First-principles data

formula; space group; case; method; remark; result; measured
MnP-type NiGe; -; (010) surface, 6.9 Å thick film; RPBE; -; γ_surf 1.34 J m-2; -
LiInTe2; P4/mmm; -; PW91; doubtful; density of states N(E) averaged over approximately E_F ± 0.4 eV 0.463 states/eV per atom; -
TaMo2; Fmmm; (110) surface, 3.9 Å thick film; PBE; -; density of states N(E) averaged over approximately E_F ± 0.2 eV 1.256 states/eV per atom; -
CdCl2; R-3m; sheet, 1 layer; LDA; -; electron affinity (EA) 4.36 eV; -
ordered Zr0.5Ti0.5Si; -; (100) thin film, ≈8-Å-thick layer, indices in the ordered crystal's lattice basis; PBE; -; density of states N(E) averaged over approximately E_F ± 0.2 eV 0.583 states/eV per atom; -
ordered Ga1.5Al1.5As1.5Sb0.5Bi; Cm; (010) surface, 12.8 Å thick film; LDA; doubtful: it includes the strain energy of another functional's geometry; γ_surf 0.60 J m-2; -
Cd3SSe2; Cm; neutral Se-site vacancy (site 3 of 4), 36-atom simulation cell, with respect to the elemental phases; vdW-DF; doubtful: it includes the strain energy of another functional's geometry; defect formation energy 1.52 eV; -
PdNi2; I4/mmm; (101) surface, 7.7 Å film; LDA; doubtful: it includes the strain energy of another functional's geometry; γ_surf 2.71 J m-2; -
monoclinic CoGe; -; (100) surface, 5.8 Å thick film; PBEsol; -; electron work function 4.25 eV; -
Ni2In3; P-3m1; (0001) surface, 5.3 Å thick film; PW91; doubtful: it includes the strain energy of another functional's geometry; γ_surf 0.88 J m-2; -
La2TiBiO6; R3; -; RPBE; -; maximum spin magnetic moment on a single atom 0.514 Bohr magnetons; -
Nb2MoSi6; C222; neutral Si-site vacancy (next to 3 Mo, 2 Nb and 9 Si), 36-atom simulation cell, with respect to the elemental phases; r2SCAN; -; defect formation energy 2.00 eV; -
W2TaMo; Ama2; -; EAM (force field); -; "aggregate shear-wave velocity V_S 2.783 km/s; Debye temperature from elastic wave velocities 362.2 K"; -
ordered Mg0.5Cd0.5GaAlO4; Imm2; neutral Mg-on-Al antisite, 28 atoms per supercell; r2SCAN; -; "calculated largest gap near E_F 3.521 eV; calculated energy gap between occupied and unoccupied states 0.000 eV"; -
ordered PdGe0.5Si0.5; Pmc21; (010) surface, 6.3 Å thick film; optB86b-vdW; doubtful; density of states N(E) averaged over approximately E_F ± 0.2 eV 0.330 states/eV per atom; -
ordered AlSb0.5As0.5; P-4m2; Ge replacing Al, 1 in every 16 substituted; SCAN; doubtful: it includes the strain energy of another functional's geometry; substitutional energy 1.63 eV; -
NbC; -; (0001) film, about 9 Å thick, with Ta for the outermost Nb; PBEsol; -; density of states N(E) averaged over approximately E_F ± 0.2 eV 0.377 states/eV per atom; -
Sn2CGe; Pmn21; (100) surface, 7.8 Å thick film; PBEsol; -; IP 4.47 eV; -
ordered Mg0.25Cd0.75; Pm-3m; -; PBE; -; volume 22.1 Å³/atom; Mg0.25Cd0.75 (P63/mmc): volume 21.22 Å³/atom (diffraction)
TiTaN2; P-3m1; neutral N-site vacancy, 36 atoms per supercell; PBE; -; density of states N(E) averaged over approximately E_F ± 0.4 eV 0.566 states/eV per atom; -
Ga6AsN5; P31m; Pb replacing Ga (site 2 of 3), 1 in every 18 substituted; LDA; doubtful: it includes the strain energy of another functional's geometry; substitutional energy 3.11 eV; -
Ag2CuSn; Pmn21; (100) surface, 4.6 Å film; LDA; doubtful: it includes the strain energy of another functional's geometry; γ_surf 0.98 J m-2; -
Hf2TaS5Se; P3m1; neutral S-site vacancy (site 5 of 5), 36-atom simulation cell, with respect to the elemental phases; PBE+D3(BJ); -; defect formation energy 3.36 eV; -
CaIn; I4/mmm; neutral In-on-Ca antisite (12-fold site), 32-atom supercell, In-rich conditions; vdW-DF-cx; doubtful: it includes the strain energy of another functional's geometry; defect formation energy 0.02 eV; -
Y2O2Se; P-3m1; neutral Y-site vacancy, 30-atom simulation cell, with respect to the elemental phases; AM05; doubtful: it includes the strain energy of another functional's geometry; defect formation energy 10.06 eV; -
GaAl3PSb2As; Pm; -; PBE; -; ΔE_f -0.29 eV per atom; -
alpha-Ti; -; (0001) surface, 7.0 Å thick film; MEAM (force field); -; γ_surf 2.14 J m-2; Ti (P63/mmc): mean surface energy 1.7 J/m²
γ-Si3N4; -; -; PBEsol; -; "direction-averaged optical dielectric constant 5.302; n_∞ (orientational average) 2.303; signed birefringence (n_ε − n_ω) 0.000"; "Si3N4 (P63/m): electronic permittivity 4; Si3N4 (amorphous): refractive index 2.05 (298 K)"
WMoC; P21/c; -; PBEsol; -; "unit cell dimension a 5.177 angstrom; cell parameter along the b axis 4.709 angstrom; c 6.027 angstrom; density ρ 13.19 g/cm3; average nearest-neighbor distance ⟨d_NN⟩ 2.089 angstrom; conventional unit cell angle β 90.37 deg"; -
GeSb2Te4; R3m; -; LDA; doubtful: it includes the strain energy of another functional's geometry; ΔE_f -0.08 eV per atom; GeSb2Te4 (layered tetradymite-like, R-3m): formation enthalpy -79.14 kJ/mol (298 K, silver-saturated, extrapolated from 455-505 K, EMF of galvanic cells)
Tl2WCl6; Fm-3m; (111) surface, 5.8 Å thick film; LDA; -; electron work function 4.68 eV; -
Bi2Te3; R-3m; freestanding sheet, thickness of 2 layers; PBE0@PBE; -; calculated band-gap energy 1.32 eV; Bi2Te3 (rhombohedral tetradymite, R-3m): band gap 0.14 eV (film, 10 layers, 300 K, ARPES)